[r2SCAN meta-GGA] Cs2Cd2SnSb (space group P4mm): total magnetic moment per atom = 0.0 Bohr magnetons per atom
[r²SCAN+rVV10] LuOsC (space group P4/mmm): total magnetic moment per atom = 0.0 Bohr magnetons per atom
[r2SCAN meta-GGA] Mg3Ti5C2O4 (space group P3m1) (remark: the magnetic order is undecided): largest local moment = 0.16 μ_B, saturation magnetic polarisation Js = 0.03 T, unsigned degree of spin polarisation at EF = 60 %, energy of the lowest non-ferromagnetic order relative to the ferromagnetic state = 0.0 meV per magnetic atom
[r2SCAN meta-GGA] Zr6MoBi2 (space group P-62m): volume = 23 A^3/atom
[r²SCAN+D4] ZrCl4 (space group P2/c): volume = 28 A^3/atom [expt.: volume 27.82 Å³/atom (diffraction)]
[r2SCAN meta-GGA] RbCaI3 (space group Pnma): volume = 44 A^3/atom
[PBE against the same mixture] LaNiSb (space group P63/mmc), compare: mixture: PBE energy relative to the mixture of competing phases = -26 meV atom⁻¹
[the learned potential PET-MAD, at its own relaxed structure and not DFT's] AuThTe (space group P4/nmm): equilibrium volume predicted by a machine-learned interatomic potential = 27.44 A^3/atom, E_f (MLIP energies, MLIP-relaxed geometries) = -1.076 eV/atom, formation energy with respect to competing phases, with relaxations and energies from the same ML interatomic potential = 84 meV atom⁻¹